According to SevenNet-0 (machine-learned potential), AgIn2Cl7 (space group R-3m, #166) has a formation enthalpy of -0.81 eV atom⁻¹. According to DFT (PBEsol), Sc3As2Te (space group P63/mmc, #194) has a formation enthalpy of -1.42 eV atom⁻¹. According to rSCAN, Cd2TlAlCl4 (space group Cm) (remark: doubtful: it includes the strain energy of another functional's geometry) has a formation enthalpy of -1.08 eV atom⁻¹. At the r2SCAN meta-GGA level, VFe3 (space group I4/mmm) (remark: doubtful) shows a formation enthalpy of -0.02 eV atom⁻¹. According to DFT (PBEsol), Bi4P3Se (space group Pm, #6) has a formation enthalpy of 0.00 eV atom⁻¹. According to MACE-MPA-0 (machine-learned potential), Sc4AsS3 (space group I4/mmm, #139) has a formation enthalpy of -1.76 eV atom⁻¹. According to MS0, BaAu2HfS4 (space group I222, #23) (remark: doubtful: it includes the strain energy of another functional's geometry) has a formation enthalpy of -1.20 eV atom⁻¹. As measured, TiNi3 (P63/mmc) has a formation enthalpy of -169 kJ/mol (by direct synthesis calorimetry). According to r2SCAN meta-GGA, γ′-TiNi3 has a formation enthalpy of -0.45 eV atom⁻¹.